DFT results

Q: What does OFR2 give for rhombohedral AuBiTe2 (space group R-3m) (remark: doubtful)?
A: The hole effective mass mh* harmonically averaged over directions is 0.600 mₑ.

Q: What does PBEsol give for Co8B3C (space group P422)?
A: The heat of formation is -0.14 eV atom⁻¹.

Q: What does HISS+SOC give for hexagonal NiHfP (space group P-6m2)?
A: The calculated bandgap is 0.00 eV.

Task: estimate the PET-OMat-S (machine-learned potential) result for CrNi4 (space group I4/m) (on the lattice of MoNi4).
Answer: lowest optical phonon frequency at Γ (imaginary shown as negative) 175.1 cm⁻¹

Task: estimate the PBEsol+DMFT result for tetragonal Ni2TaSi2 (space group I4/mmm).
Answer: largest long-lived d-shell local moment in the paramagnetic state 0.049 μB, largest instantaneous d-electron local moment 0.944 μB and mass enhancement m*/m 1.102

Task: estimate the HSE06 result for tetragonal ordered In0.25Al0.75As (space group I-42m) (remark: doubtful: it includes the strain energy of another functional's geometry).
Answer: heat of formation -0.57 eV atom⁻¹

Task: estimate the rSCAN result for trigonal Al2Ga3TlP6 (space group P3m1) (remark: doubtful: the cell isn't fully relaxed).
Answer: average volume per atom 21.4 A^3/atom

Task: estimate the HSE06 result for monoclinic Al6InSb3As4 (space group C2/m) (at 8 GPa).
Answer: calculated bandgap 0.00 eV

Task: estimate the HSE06 result for MgLa2 (space group P4/mmm).
Answer: average DOS within approximately ±0.4 eV of the Fermi level 0.999 states/eV per atom

Task: estimate the BLYP result for YZnAsO (space group R-3m).
Answer: heat of formation -1.98 eV atom⁻¹

Q: What does r2SCAN give for orthorhombic PtCs2Cl2Br2 (space group Pmm2) (-3% biaxial strain in the (001) plane, other dimensions held)?
A: The lowest optical phonon frequency at Γ (imaginary shown as negative) is 53.94 cm⁻¹, the ⟨ε∞⟩ is 2.774 and the long-wavelength index of refraction (isotropic average) is 1.666.

Task: estimate the HSE06 result for cubic lead diselenide (PbSe2) (space group Fd-3m) (remark: doubtful).
Answer: calculated bandgap 0.26 eV

Q: What does PET-OMAD-S (machine-learned potential) give for BAlNP (space group Pmc21)?
A: The heat of formation is -0.43 eV atom⁻¹.

Task: estimate the PBEsol result for CsRbPb2F6 (space group Pm) (remark: doubtful).
Answer: electron effective mass m* 1.01 mₑ

Q: What does PBEsol give for tetragonal Al2RhCu (space group P4/mmm)?
A: The average volume per atom is 13.1 A^3/atom.

Task: estimate the PBEsol+D4 result for tetragonal magnesium selenide (MgSe) (space group P42/mnm) (remark: doubtful: the cell's symmetry or starting geometry may have kept it from a lower structure).
Answer: ⟨ε∞⟩ 4.560
In experiments on MgSe (rock-salt, Fm-3m), the electronic permittivity is 5.95.

Task: estimate the PBEsol result for hexagonal Pt2Ir3La (space group P6/mmm).
Answer: ρλ perpendicular to the c-axis 9.532 10⁻¹⁶ Ω m², ρλ product along [001] 10.68 10⁻¹⁶ Ω m², Poisson's ratio νH in the Hill approximation 0.307, longitudinal sound velocity vl (polycrystalline) 4.639 km s⁻¹, transverse wave speed cT in a polycrystalline solid 2.446 km s⁻¹ and ΘD (elastic) 312.3 K

Task: estimate the r2SCAN+D3(BJ) result for trigonal HgB2C8As8 (space group P-3m1).
Answer: theoretical density 3.089 g/cm^3, mean nearest-neighbour distance 1.684 angstrom, cell length a 9.131 angstrom, length of lattice vector c 6.833 angstrom and average first-shell bond length around the As site 1.675 angstrom

Task: estimate the MS-B86bl result for AuMg5 (space group P-62m).
Answer: average DOS within approximately ±0.2 eV of the Fermi level 0.274 states/eV per atom

Task: estimate the SevenNet-l3i5+D3(BJ) (machine-learned potential) result for SO3 (space group P21/c) (+2.25% biaxial strain in the (001) plane, other dimensions held) (remark: without LO-TO splitting).
Answer: top zone-centre optical mode 1429 cm⁻¹

Q: What does MACE-MPA-0 (machine-learned potential) give for tetragonal NiCo3Mn4 (space group P4/mmm)?
A: The compression modulus is 170 GPa.

Q: What does PBEsol+D3(BJ) give for rock-salt calcium telluride (space group Fm-3m) (-1.2% biaxial strain in the (001) plane)?
A: The average volume per atom is 29.1 A^3/atom.
In experiments on unstrained CaTe (Fm-3m), the volume is 31.93 Å³/atom (diffraction).

Q: What does PBEsol give for L10 IrTa (remark: without LO-TO splitting)?
A: The top zone-centre optical mode is 179 cm⁻¹.

Task: estimate the HSE06 result for cubic Au4CdSc (space group F-43m).
Answer: heat of formation -0.33 eV atom⁻¹